| Compound | Symmetry | Case | experiment | Theory | Remark | Result |
|---|---|---|---|---|---|---|
| Fr2K2OCl2 | I4/mmm | - | - | PET-MAD-S 1.6 (machine-learned potential) | - | shear modulus (Hill average) 11.64 GPa; Young's modulus (Hill average) 27.97 GPa; elastic constant C11 34.24 GPa; elastic constant C12 8.20 GPa; elastic constant C13 5.75 GPa; elastic constant C33 32.68 GPa |
| BiSbSSe2 | P3m1 | - | - | r2SCAN+D3(BJ) | - | density 6.298 g/cm³; mean distance to the nearest neighbour 2.829 Å; lattice constant a 4.031 Å; lattice constant c 9.755 Å; mean distance from the Bi site to its 6 nearest neighbours 2.899 Å |
| MoPt2-type WPt2 | - | +2% equibiaxial strain in (001) | - | HSE06 | without LO-TO splitting | highest zone-center phonon frequency 194 cm-1 |
| CdZnPb2As4 | I-4 | - | - | HSE06 | - | volume 28.3 Å³/atom |
| Li4OI2 | I4/mmm | - | - | r2SCAN+D3(BJ)-ATM | - | mean electron effective mass 0.63 m_e |
| Ti2AlC MAX phase | P63/mmc | - | - | LDA | - | volume 13.3 Å³/atom |
| Sr2TaNbF14 | Pm | -0.75% equibiaxial strain in (001) | - | r²SCAN | - | longest distance from Ta to its first shell of neighbours 2.009 Å; strain normal to the (001) plane 0.662 % |
| VRh2Pt | P4/mmm | - | - | r²SCAN | - | lattice constant a 3.828 Å; lattice constant c 3.770 Å; density 13.58 g/cm³; mean distance to the nearest neighbour 2.686 Å |
| Zr2N | P42/mnm | - | - | GGA-PBEsol | - | density 6.915 g/cm³; mean distance to the nearest neighbour 2.249 Å; lattice constant a 5.368 Å; lattice constant c 3.274 Å; mean distance from the Zr site to its 3 nearest neighbours 2.251 Å |
| Pb2BiInS5 | Cmc21 | on the lattice of Ba2BiInS5 | - | r2SCAN+rVV10 | - | calculated band gap 1.59 eV |
| Nb2Ru3Sn2 | R3m | - | - | mBEEF | - | mean electron effective mass 0.28 m_e |
| LaBiO2Se | P21/m | +3% uniaxial strain along [001] | - | MACE-MPA-0 (machine-learned potential) | - | volume 21.7 Å³/atom |
| LaAgTe2 | P212121 | - | - | r²SCAN | - | volume 33.2 Å³/atom |
| InAl3As2Sb2 | Cm | - | - | GGA-PBEsol | doubtful | mean electronic relative permittivity 12.09; long-wavelength refractive index (mean over directions) 3.477 |
| Ba2RhVO6 | Fm-3m | - | - | TASK | doubtful | mean electron effective mass 0.31 m_e |
| CrCo4 | I4/m | - | - | GGA-PBEsol | doubtful | formation energy 0.05 eV/atom |
| Ti4NbCu3 | P4/mmm | - | - | MACE-MPA-0 (machine-learned potential) | without LO-TO splitting | highest zone-center phonon frequency 218 cm-1 |
| Ba2CoGa | R3m | -0.5% [11-20] uniaxial strain | - | GGA-PBEsol | without LO-TO splitting | highest zone-center phonon frequency 201 cm-1 |
| La2LuAlO6 | P21/c | - | - | r²SCAN | - | volume 12.8 Å³/atom |
| ZrPtZn | P-62m | - | - | SevenNet-0 (machine-learned potential) | - | volume 17.7 Å³/atom |
| tantalum(IV) sulfide (TaS2) | Cm | - | TaS2 (Fmm2): volume 35.06 Å³/atom (diffraction) | r2SCAN+D3(BJ)-ATM+SOC | - | volume 19.6 Å³/atom |
| FeSi-type manganese monosilicide | - | - | - | PET-OMat-S (machine-learned potential) | - | lowest optical phonon at the zone centre (negative if imaginary) 195.4 cm⁻¹ |
| Mg3BN3 | P4/mmm | -2% biaxial strain in the (001) plane | - | GGA-PBEsol | - | lowest optical phonon at the zone centre (negative if imaginary) 144.3 cm⁻¹; mean lattice thermal conductivity at 300 K 22.29 W/(m K); lattice thermal conductivity across the c axis at 300 K 26.04 W/(m K); mean lattice thermal conductivity at 300 K with a single isotope of each element 23.07 W/(m K) |
| CdSnGeZnO4 | Pm | - | - | r²SCAN | - | lowest optical phonon at the zone centre (negative if imaginary) 55.58 cm⁻¹; mean electronic relative permittivity 7.576; long-wavelength refractive index (mean over directions) 2.752 |
| NaScPb2O6 | R3 | -0.5% equibiaxial strain in (10-10) | - | HSE06 | - | calculated band gap 2.04 eV |
| tin(IV) sulfide (SnS2) | Pnnm | with the lattice vectors of PbS2 | - | r²SCAN | - | mean distance to the nearest neighbour 2.382 Å; mean distance from the Sn site to its 6 nearest neighbours 2.985 Å |
| magnesium orthogermanate (Mg2GeO4) | Imma | with the lattice vectors of Mg2SiO4 | - | HSE06 | - | mean distance to the nearest neighbour 1.831 Å; mean distance from the Ge site to its 4 nearest neighbours 1.747 Å |
| MgAg2SiTe4 | I-4 | - | - | EV93 | - | hole mass (harmonic mean over directions) 0.398 m_e |
| CdPbGeO4 | Pmc21 | +1.6% (100) biaxial strain, out-of-plane dimension fixed | - | LAK | - | density of states within about 0.4 eV of the Fermi level 0.111 states/eV per atom |
| Pb3SeTe2 | Immm | -1% equibiaxial strain in (001) | - | r²SCAN | - | volume 32.6 Å³/atom |
| RbNa2OCl | P4/mbm | - | - | r²SCAN | - | mean electron effective mass 0.40 m_e |
| Na2Li2HfO4 | C2/m | - | - | GGA-PBEsol | - | shear modulus (Hill average) 45.77 GPa; Young's modulus (Hill average) 113.7 GPa; Poisson's ratio (Hill average) 0.243; longitudinal speed of sound in a polycrystal 5.353 km/s; transverse speed of sound in a polycrystal 3.121 km/s |